alpha-lead dioxide, +1.6% uniaxial strain along [001] by r²SCAN -> V/N 14 Å3/atom [experiment: unstrained PbO2 (Pbcn): volume = 13.49 Å³/atom (diffraction)]
Au3 Ga3 Se4 Te2, two-dimensional crystal by PET-MAD-S 1.6 (machine-learned potential) -> formation enthalpy -0.2 eV per atom
tetragonal copper aluminum disulfide (space group P4<sub>2</sub>/m) by PET-MAD-S 1.6 (machine-learned potential) -> Hill-averaged shear modulus G<sub>H</sub> 7.48 GPa, E<sub>VRH</sub> 19.03 GPa, elastic stiffness coefficient c<sub>11</sub> 22.19 GPa, elastic stiffness coefficient c<sub>12</sub> 5.76 GPa, elastic stiffness coefficient c<sub>13</sub> 3.76 GPa, elastic stiffness coefficient c<sub>33</sub> 65.96 GPa
trigonal Al5 As1 In1 Sb5 (space group P3m1) by SevenNet-l3i5 (machine-learned potential) (remark: without LO-TO splitting) -> highest optical phonon frequency at Γ 327 cm⁻¹
trigonal magnesium hexafluorogermanate (space group P-31c) by SevenNet-0 (machine-learned potential) -> V/N 12 Å3/atom
rhombohedral MnFe<sub>3</sub>Si<sub>4</sub> (manganese iron silicide) (space group R3), +1.6% biaxial strain in the (0001) plane by GGA-PBEsol (remark: doubtful: the smearing may have much effect on the result) -> max. atomic spin moment m<sub>s</sub> 0.550 μ_B
cubic intermetallic Nb<sub>6</sub>GaBi (space group Pm-3) by AM05 (remark: doubtful: it includes the strain energy of another functional's geometry) -> formation enthalpy -0.1 eV per atom
orthorhombic MnAl<sub>6</sub>, -2.25% uniaxial strain along [001], other dimensions held by r²SCAN -> computed electronic band gap 0.0 eV [experiment: unstrained MnAl6 (Cmcm): band gap = 0 eV (metallic, no gap)]